GGA-PBEsol run on Mg3Ni20B6 (space group Fm-3m), Pt substituting for Ni (14-fold site), 1 in 20 (remark: doubtful) finished: density of states within about 0.4 eV of the Fermi energy = 0.726 states/eV per atom
r2SCAN meta-GGA run on Nb₂WMoS₈ (space group Pmm2, orthorhombic), In replacing Nb (InNb) (site 2 of 2), sublattice concentration 1/4 (remark: doubtful: the cells may differ in a second way, such as a distortion that only some of them made, so their differences needn't come from the stated change) finished: density of states within about 0.4 eV of the Fermi energy = 0.213 states/eV per atom
GGA-PBEsol run on Sc2Sb2SeS2Te3, sheet (remark: doubtful) finished: IP = 5.5 eV
PET-MAD-S 1.6 (machine-learned potential) run on W (space group Im3̄m, cubic) finished: mean atomic volume = 16 A^3/atom [expt.: volume 15.85 Å³/atom (diffraction)]
GGA-PBE run on AlGa₅Se₆, neutral Se-on-Ga antisite defect (SeGa) (site 3 of 3) in a sheet, simulation box of 36 atoms finished: net magnetic moment of the simulation cell (spin only) = 1 μ_B, maximum atom-resolved spin moment = 0.224 μ_B
PET-OMat-S (machine-learned potential) run on Zr2BC (space group R-3m) finished: bulk modulus B_0 = 181 GPa
r2SCAN+SOC run on PaC2 (space group I4/mmm) finished: density of states within about 0.2 eV of the Fermi energy = 0.757 states/eV per atom, ⟨v_F⟩ = 3.896 10⁵ m/s
DFT-LDA run on CdI2-type SnSe₂, nanosheet, 2-layer stack finished: cleavage energy E_cl = 0.2 J m-2
vdW-DF2 run on In₂AlAsSb₂ (space group P3m1, trigonal), S replacing Sb (SSb) (next to 1 Al and 3 In), sublattice concentration 1/8 (remark: doubtful: it includes the strain energy of another functional's geometry) finished: ΔE_sub = -1.1 eV
DFT-LDA run on SiO₂ (space group I4̄, tetragonal), (1 1 0) surface plane, 18.5 Å slab finished: IP = 8.1 eV [expt.: SiO2 (amorphous): ionisation energy 9.4 eV]
PET-MAD-S 1.6 (machine-learned potential) run on Ti₂HfCN₂ (space group Imm2, orthorhombic) finished: bulk modulus B_0 = 244 GPa
GGA-PBE run on Sn₂PtS₄Se₂, Sb replacing Se (SbSe) in a sheet, sublattice concentration 1/6 finished: lattice parameter a = 3.729 Å, lattice parameter b = 19.32 Å, thickness d from the bottommost to the topmost atom = 3.228 Å, mean dopant–neighbour distance over the 3 closest atoms = 2.757 Å, relative change in area per atom = 0.472 %
GGA-PBEsol run on TaNbP₂ (space group Cm, monoclinic) finished: bulk modulus B_0 = 211 GPa
vdW-DF run on MnCo₃ (space group Pmmm, orthorhombic), (1 1 0) surface plane, 4.0 Å slab (remark: doubtful: it includes the strain energy of another functional's geometry) finished: surface energy σ = 1.9 J m-2
GGA-PBEsol run on clinoenstatite-type MgGeO₃, (0 0 1) surface plane, 10.2 Å slab finished: IP = 6.3 eV
GGA-PBE run on IrRh₂ (space group P3̄m1, trigonal), (112̄0) surface plane, 4.1 Å slab finished: work function = 4.6 eV
GGA-PBE run on In3Sn (space group I4/mmm) finished: mean atomic volume = 28 A^3/atom
r2SCAN+D3(BJ) run on AlBP₂ (space group P4̄m2, tetragonal) finished: highest zone-center phonon frequency of the computed cell = 680.6 1/cm
PET-MAD-S 1.6 (machine-learned potential) run on AlNbN2 (space group R-3m), (11-20) surface, 5.8 Å film finished: surface energy σ = 2.7 J m-2
GGA-PBE run on Pt₂GeSi (space group Pmc2₁, orthorhombic) finished: mean atomic volume = 16 A^3/atom
PET-OMat-S (machine-learned potential) run on CrNi3 (space group I4/mmm), (100) surface, 3.5 Å film (remark: not the ground state) finished: surface energy σ = 2.6 J m-2
rev-vdW-DF2 run on GeC (space group P-6m2), sheet, 1 layer (remark: without LO-TO splitting) finished: highest phonon wavenumber at q = 0 (without LO–TO splitting) = 829 1/cm
optB88-vdW run on NbSn₂S₄Se₂ (space group P3m1, trigonal), neutral S-on-Se antisite defect (SSe) (next to 3 Nb), 36-site supercell, all Δμ = 0 relative to the elemental phases (remark: doubtful: it includes the strain energy of another functional's geometry) finished: energy of formation = -0.5 eV
GGA-PBE run on Sn₃GeSb₄ (space group P3̄m1, trigonal) finished: ρ = 6.624 g cm⁻³, nearest-neighbor distance averaged over all atoms = 3.045 Å, lattice parameter a = 4.207 Å, c lattice constant = 14.98 Å, avg. distance from Ge to its 6 NNs = 2.959 Å, avg. distance from Sn to its 6 NNs = 3.104 Å